rev-vdW-DF2 run on TaWS4 (P-6m2), +3% biaxial strain in the (0001) plane, other dimensions held finished: density of states N(E) averaged over approximately EF ± 0.2 eV = 0.440 states/eV per atom, E_strained − E_unstrained = 27.01 meV per atom, mean in-plane stress σ∥ (positive = tensile) = 7.351 GPa
AM05 run on Au (Im-3m, No. 229) (remark: doubtful) finished: density of states N(E) averaged over approximately EF ± 0.2 eV = 0.272 states/eV per atom
SCAN run on PtMoTi2Si4 (Pm, No. 6), biaxially strained by +3% in the (001) plane (remark: doubtful: the average over energy may be far from the value at the Fermi level itself, and can even change the other way) finished: density of states N(E) averaged over approximately EF ± 0.2 eV = 0.565 states/eV per atom
GFN1-xTB (tight binding) run on NbSe2, free-standing 2D crystal, biaxially strained in plane by -0.75% finished: density of states N(E) averaged over approximately EF ± 0.2 eV = 1.618 states/eV per atom, E_strained − E_unstrained = 0.581 meV per atom, mean in-plane 2D stress (positive = tensile) = -0.341 N/m
r2SCAN run on ordered Zr0.5Hf0.5N (P4/mmm, No. 123), in the ZrTiN2 lattice finished: density of states N(E) averaged over approximately EF ± 0.2 eV = 0.272 states/eV per atom, average electron speed at the Fermi level = 11.15 10⁵ m/s
LDA (VWN) run on Ag (Fm-3m, No. 225) finished: density of states N(E) averaged over approximately EF ± 0.2 eV = 0.263 states/eV per atom, average electron speed at the Fermi level = 14.19 10⁵ m/s
AM05 run on V2HfC2Si (P3m1, No. 156), biaxially strained by -2.4% in the (0001) plane finished: density of states N(E) averaged over approximately EF ± 0.2 eV = 0.722 states/eV per atom
LDA run on AlCuNi (I4mm, No. 107) finished: density of states N(E) averaged over approximately EF ± 0.2 eV = 0.434 states/eV per atom, average electron speed at the Fermi level = 6.774 10⁵ m/s
PBE run on CuNiTi2 (P2_1/m, No. 11), uniaxial strain ε = -0.75% along [001] finished: density of states N(E) averaged over approximately EF ± 0.2 eV = 0.674 states/eV per atom
RPBE run on hcp Co finished: density of states N(E) averaged over approximately EF ± 0.2 eV = 0.942 states/eV per atom, average electron speed at the Fermi level = 3.204 10⁵ m/s, spin polarisation in the vicinity of the Fermi level = -68.56 %, maximum atom-resolved spin moment = 1.723 μB [experiment: ordered moment = 1.71 μB (powder, for Co)]
r2SCAN+rVV10+SOC run on WSnTe4 (P3m1) finished: density of states N(E) averaged over approximately EF ± 0.2 eV = 0.608 states/eV per atom
AM05 run on NiIrPt2Si4 (Pm, No. 6) finished: density of states N(E) averaged over approximately EF ± 0.2 eV = 0.253 states/eV per atom
PBEsol run on Al2In2AsSb3 (Imm2, No. 44), external pressure of 0.5 GPa finished: density of states N(E) averaged over approximately EF ± 0.2 eV = 0.474 states/eV per atom
SCAN run on TaNbRu6 (P4/mmm), -0.75% uniaxial strain along [100] finished: density of states N(E) averaged over approximately EF ± 0.2 eV = 1.111 states/eV per atom
PBEsol run on B2 MgLi (Pm-3m) finished: density of states N(E) averaged over approximately EF ± 0.2 eV = 0.413 states/eV per atom, average electron speed at the Fermi level = 8.955 10⁵ m/s, modulus of rigidity (Hill average) = 17.31 GPa, Young's modulus E in the Hill approximation = 42.59 GPa, elastic constant C11 = 36.79 GPa, elastic constant C12 = 21.05 GPa
PBEsol run on MnYSe3 (P6_3/mmc, No. 194) (remark: doubtful) finished: density of states N(E) averaged over approximately EF ± 0.2 eV = 0.224 states/eV per atom, spin polarisation in the vicinity of the Fermi level = 81.64 %